Calculations on Ca$_{2}$CuAuGa (Cm) with HSE yield a density of electronic states g(E) within roughly 0.4 eV on either side of the Fermi level of 0.376 states/eV per atom and a highest Γ-point phonon frequency of the simulation cell of 202.0 1/cm.
Calculations on Ag$_{6}$CuNiIn$_{4}$ (Cm) with GGA-PBEsol (remark: doubtful) yield a density of electronic states g(E) within roughly 0.4 eV on either side of the Fermi level of 0.341 states/eV per atom.
Calculations on WSe$_{2}$O (P4/mmm) with HSE yield a density of electronic states g(E) within roughly 0.4 eV on either side of the Fermi level of 0.274 states/eV per atom.
Calculations on CoPd (P4/mmm) with GGA-PBEsol yield a density of electronic states g(E) within roughly 0.4 eV on either side of the Fermi level of 1.216 states/eV per atom, a degree of spin polarisation around E$_{F}$ of -72.42 %, a highest Γ-point phonon frequency of the simulation cell of 272.7 1/cm and a maximum local spin moment of 1.903 Bohr magnetons. In experiments on CoPd (alloy, Fm-3m), the ordered moment is 2 μB (for Co, neutron diffuse scattering).
Calculations on La3Zn2Ga (P4/mmm) with GGA-PBEsol yield a density of electronic states g(E) within roughly 0.4 eV on either side of the Fermi level of 0.899 states/eV per atom.
Calculations on V$_{3}$Te$_{4}$ (P6$_{3}$/m) with GGA-PBEsol yield a density of electronic states g(E) within roughly 0.4 eV on either side of the Fermi level of 0.709 states/eV per atom, a G$_{VRH}$ of 39.37 GPa, a Young's modulus (Voigt–Reuss–Hill average) of 98.12 GPa, an elastic stiffness c11 of 97.65 GPa, an elastic stiffness c12 of 39.05 GPa and an elastic stiffness c13 of 48.75 GPa.
With HSE, we obtain for In3NAsSb (Cm) a density of electronic states g(E) within roughly 0.4 eV on either side of the Fermi level of 0.133 states/eV per atom.
With HSE, we obtain for TiCu2 (Cmcm) a density of electronic states g(E) within roughly 0.4 eV on either side of the Fermi level of 0.312 states/eV per atom.
Calculations on Re$_{2}$SSe$_{3}$ (P$\bar{3}$m1) with LDA (VWN) yield a density of electronic states g(E) within roughly 0.4 eV on either side of the Fermi level of 0.632 states/eV per atom.
Calculations on Fe3RuPt8 (C2/m) with AM05 (remark: not the ground state) yield a density of electronic states g(E) within roughly 0.4 eV on either side of the Fermi level of 0.937 states/eV per atom, a degree of spin polarisation around E$_{F}$ of -1.84 % and a maximum local spin moment of 2.940 Bohr magnetons.
With HISS, we obtain for TiRh (Cmmm) a density of electronic states g(E) within roughly 0.4 eV on either side of the Fermi level of 0.409 states/eV per atom.
With LDA, we obtain for Hf$_{2}$TaWS$_{4}$Se$_{4}$ (C2/m) a density of electronic states g(E) within roughly 0.4 eV on either side of the Fermi level of 0.473 states/eV per atom.
Calculations on WVMoCr (P4mm) with SCAN+rVV10 yield a density of electronic states g(E) within roughly 0.4 eV on either side of the Fermi level of 0.548 states/eV per atom.
Calculations on RuPtO$_{4}$ (Cmmm) with optB86b-vdW yield a density of electronic states g(E) within roughly 0.4 eV on either side of the Fermi level of 0.546 states/eV per atom, a degree of spin polarisation around E$_{F}$ of 6.53 % and a maximum local spin moment of 0.277 Bohr magnetons.
With PBEsol+SOC, we obtain for LiCu2Ni (P4/mmm) a density of electronic states g(E) within roughly 0.4 eV on either side of the Fermi level of 0.529 states/eV per atom.
Calculations on BaLaPd$_{2}$P$_{2}$ (C2/m) with HISS yield a density of electronic states g(E) within roughly 0.4 eV on either side of the Fermi level of 0.205 states/eV per atom.
With r²SCAN, we obtain for RhPt2Al3 (P4/mmm) a density of electronic states g(E) within roughly 0.4 eV on either side of the Fermi level of 0.371 states/eV per atom.
Calculations on TiPt$_{4}$ (I4/m) with r²SCAN yield a density of electronic states g(E) within roughly 0.4 eV on either side of the Fermi level of 1.061 states/eV per atom and a highest Γ-point phonon frequency of the simulation cell of 185.6 1/cm.
Calculations on SrCaNi$_{2}$Si$_{2}$ (P4mm) with GGA-PBEsol yield a density of electronic states g(E) within roughly 0.4 eV on either side of the Fermi level of 0.696 states/eV per atom and a highest Γ-point phonon frequency of the simulation cell of 332.9 1/cm.
Calculations on Y$_{2}$BiO$_{2}$ (I4/mmm) with r²SCAN yield a density of electronic states g(E) within roughly 0.4 eV on either side of the Fermi level of 0.117 states/eV per atom.
Calculations on PdAl$_{5}$ (I4/mcm) with HSEsol yield a density of electronic states g(E) within roughly 0.4 eV on either side of the Fermi level of 0.214 states/eV per atom.
Calculations on In$_{3}$AsS$_{2}$ (C2/m) with GGA-PBEsol yield a density of electronic states g(E) within roughly 0.4 eV on either side of the Fermi level of 0.268 states/eV per atom.
With GGA-PBEsol, we obtain for Li2CdTi6C3 (Cm) a density of electronic states g(E) within roughly 0.4 eV on either side of the Fermi level of 0.699 states/eV per atom, a degree of spin polarisation around E$_{F}$ of -2.73 %, a G$_{VRH}$ of 26.35 GPa, a Young's modulus (Voigt–Reuss–Hill average) of 71.93 GPa, a highest Γ-point phonon frequency of the simulation cell of 687.4 1/cm and a maximum local spin moment of 0.066 Bohr magnetons.
Calculations on Hf$_{3}$Rh$_{6}$Zn$_{2}$Ga (Immm) with r2SCAN+SOC yield a density of electronic states g(E) within roughly 0.4 eV on either side of the Fermi level of 0.431 states/eV per atom.